We ran DFT-LDA on the Ta2Al3 (100) surface [Fdd2] (6.8 Å film) and found that its density of states within about 0.2 eV of the Fermi level is 0.531 states/eV per atom.
Experimentally, TiCo2Sn (Fm-3m) has an ordered moment of 1.03 μB (for Co, Moment per Co). We ran DFT (r2SCAN) on TiCo2Sn [P4/mmm] and found that its density of states within about 0.2 eV of the Fermi level is 0.190 states/eV per atom, its mean Fermi velocity is 5.500 10⁵ m/s, its spin polarisation near the Fermi level is 83.00 % and its largest spin moment on one atom is 1.227 μB.
When the Cr3Rh4 (100) surface [I4/mmm] (6.6 Å film) is calculated with DFT (r2SCAN) (remark: doubtful: the cells may be in different spin or electronic states, so their differences needn't come from the stated change), the density of states within about 0.2 eV of the Fermi level is 1.052 states/eV per atom.
We ran TM on Hf2NbAl [Cmcm] and found that its density of states within about 0.2 eV of the Fermi level is 0.814 states/eV per atom.
When the (100) surface of Ca2MgNi2 [Immm] (12.4 Å film) is calculated with DFT (r2SCAN), the density of states within about 0.2 eV of the Fermi level is 0.484 states/eV per atom.
When AuInBi [P3m1] is calculated with WC (remark: doubtful), the density of states within about 0.2 eV of the Fermi level is 0.401 states/eV per atom.
When the MnPt2Al (110) surface [P4/mmm] (16.1 Å film) is calculated with DFT (PBEsol) (remark: not the ground state), the density of states within about 0.2 eV of the Fermi level is 0.415 states/eV per atom, the spin polarisation near the Fermi level is -14.91 % and the largest spin moment on one atom is 4.198 μB.
We ran DFT (PBEsol) on the Rh2ZnSn4 (10-11) surface [R-3m] (3.7 Å film) and found that its density of states within about 0.2 eV of the Fermi level is 0.657 states/eV per atom.
When the Ni3Fe (100) surface [P4/nmm] (4.9 Å film) is calculated with DFT (r2SCAN), the density of states within about 0.2 eV of the Fermi level is 0.840 states/eV per atom, the spin polarisation near the Fermi level is -61.21 % and the largest spin moment on one atom is 3.084 μB.
We ran DFT-LDA on an atomically thin sheet of V3Te2 [I4/mmm] (1 layer) and found that its density of states within about 0.2 eV of the Fermi level is 0.729 states/eV per atom.
When Mg4Sc3Ag [P4/mmm] is calculated with SOGGA, the density of states within about 0.2 eV of the Fermi level is 0.936 states/eV per atom.
When the Y2Au2Bi (101) surface [P4/mbm] (10.3 Å film) is calculated with DFT (r2SCAN), the density of states within about 0.2 eV of the Fermi level is 0.550 states/eV per atom.
When MnAl4 [I4/m] is calculated with PBEsol+SOC, the density of states within about 0.2 eV of the Fermi level is 0.516 states/eV per atom, the largest spin moment on one atom is 1.438 μB and the largest orbital moment on one atom, in size is 0.017 μB.
When the Zr2Ti2CrN5 (110) surface [I4/mmm] (6.6 Å film) is calculated with r²SCAN+rVV10, the density of states within about 0.2 eV of the Fermi level is 0.308 states/eV per atom, the spin polarisation near the Fermi level is 5.75 % and the largest spin moment on one atom is 3.082 μB.
When KAgInCl6 [C2] is calculated with DFT (r2SCAN), the density of states within about 0.2 eV of the Fermi level is 0.603 states/eV per atom.
We ran DFT (PBEsol) on the TaFeGe (11-20) surface [P63mc] (6.1 Å film) (remark: doubtful) and found that its density of states within about 0.2 eV of the Fermi level is 0.820 states/eV per atom, its spin polarisation near the Fermi level is -13.03 % and its largest spin moment on one atom is 1.949 μB.
We ran vdW-DF3-opt1 on ZrPt8 [I4/mmm] and found that its density of states within about 0.2 eV of the Fermi level is 0.930 states/eV per atom.
We ran DFT (PBEsol) on a (100)-cut slab of ScPd7Ge2 (about 8 Å thick (on the ordered crystal's own axes), with Cu for the outermost Pd) (remark: doubtful: the cells may differ in a second way, such as a distortion that only some of them made, so their differences needn't come from the stated change) and found that its density of states within about 0.2 eV of the Fermi level is 0.436 states/eV per atom.
When the Ir2Ni5Ga (110) surface [Fmmm] (4.2 Å film) is calculated with DFT (r2SCAN), the density of states within about 0.2 eV of the Fermi level is 0.959 states/eV per atom, the spin polarisation near the Fermi level is -44.17 % and the largest spin moment on one atom is 0.895 μB.
We ran rVV10 on an atomically thin sheet of NiTeS [P3m1] (2 layers) and found that its density of states within about 0.2 eV of the Fermi level is 0.530 states/eV per atom.
When the (110) surface of Ta3MoSi2 [Fmm2] (4.3 Å film) is calculated with vdW-DF3-opt2, the density of states within about 0.2 eV of the Fermi level is 0.729 states/eV per atom.
We ran DFT (r2SCAN) on La3Ni2Ge2 [Immm] and found that its density of states within about 0.2 eV of the Fermi level is 0.760 states/eV per atom.
We ran rVV10 on HfZr2Se2Te4 [Cm] and found that its density of states within about 0.2 eV of the Fermi level is 0.244 states/eV per atom, its shear modulus (Hill average) is 18.79 GPa, its Young's modulus (Hill average) is 46.42 GPa and its Poisson's ratio (Hill average) is 0.235.
When the Mg5Zn (11-20) surface [P-6m2] (7.8 Å film) is calculated with DFT-LDA, the density of states within about 0.2 eV of the Fermi level is 0.465 states/eV per atom.